First-principles data

Ba1 Br1 Cl1 H1 (space group Pm), biaxially strained by +0.5% in the (001) plane by sX-LDA → calculated band gap E_g 5.69 eV
Co4 Mo1 Ti5 (space group P4/mmm), biaxially strained by +1.5% in the (110) plane by HSE → calculated band gap E_g 0.00 eV
MgCdZnMoO6 (space group R3) by DD-RSH-CAM → calculated band gap E_g 4.33 eV
K4 Li3 Na1 S2 Se2 (space group Fmm2) by HSE → calculated band gap E_g 3.64 eV
ordered Al₀.₂₅Ga₀.₇₅N (space group P4̄3m) by PBE0 → calculated band gap E_g 4.32 eV [experimental value: Al0.25Ga0.75N (alloy): optical gap = 4.2 eV (film, nanostructure, 10 K, approximate absorption edge, waveguide layer in GaN quantum dot heterostructure, photoluminescence excitation)]
Ag1 Au2 Sn2 (space group P3̄m1), keeping the Pd₂AgSn₂ lattice by HSE → calculated band gap E_g 0.00 eV
Y3Ag2Al (space group P-3m1) by r²SCAN → calculated band gap E_g 0.00 eV
NaLi2MoF6 (space group R-3), +1.5% uniaxial strain along [0001] by HSE → calculated band gap E_g 4.49 eV
B1 Li1 Mg1 N2 (space group I4̄m2) by GW (G0W0 from r2SCAN) → calculated band gap E_g 4.69 eV
Ga1 In1 S1 Se2 (space group Cc) by mTASK → calculated band gap E_g 2.93 eV
Al3 Mn1 Rh2 (space group P4/mmm), biaxially strained by -0.75% in the (001) plane by HSE → calculated band gap E_g 0.00 eV
Cu1 S3 Sn1 Y1 (space group P2₁/m) by HSE → calculated band gap E_g 2.09 eV
Mg1 O1 (space group P6₃mc), keeping the ZnO lattice by mTASK → calculated band gap E_g 6.46 eV [experimental value: unstrained Mg1 O1 (phase not stated): band gap = 7.8 eV (bulk value, approximate)]
CoBa2I6 (space group C2/m) by HSE → calculated band gap E_g 2.02 eV
Al4 As5 B1 (space group R3m) by HSE → calculated band gap E_g 1.07 eV
Ba1 O4 Pb3 (space group I4mm), uniaxial [100] strain of +0.75% by r2SCAN+rVV10 → calculated band gap E_g 2.16 eV
half-Heusler TaRhSn by N12-SX → calculated band gap E_g 1.75 eV
Cs2SrCaBr6 (space group Fm-3m) by DFT-LDA → calculated band gap E_g 3.91 eV
Ag1 Al1 Pd1 Zr1 (space group I4̄m2), keeping the ZrRhPdAl lattice by DFT-LDA → calculated band gap E_g 0.00 eV
Hg1 Se2 Sn2 Te1 (space group P3m1) by HSE → calculated band gap E_g 0.00 eV
ordered Mg₀.₇₅Zn₀.₂₅O (space group Cmmm), ε_biax = +2% in the (001) plane, all other strains zero by DFT-LDA → calculated band gap E_g 3.27 eV
Cd3 Mg1 S2 Se2 (space group R3m), biaxially strained by -2% in the (0001) plane by GGA-PBEsol → calculated band gap E_g 0.00 eV
ordered Mg₀.₇₅Cd₀.₂₅S (space group R3̄m), keeping the Mg₃ZnS₄ lattice by r²SCAN → calculated band gap E_g 2.52 eV
foordite (SnNb₂O₆), under uniaxial strain of -3.6% in the [100] direction, other dimensions fixed by MS-PBEl → calculated band gap E_g 1.67 eV [experimental value: unstrained SnNb2O6 (C2/c): band gap = 2.4 eV]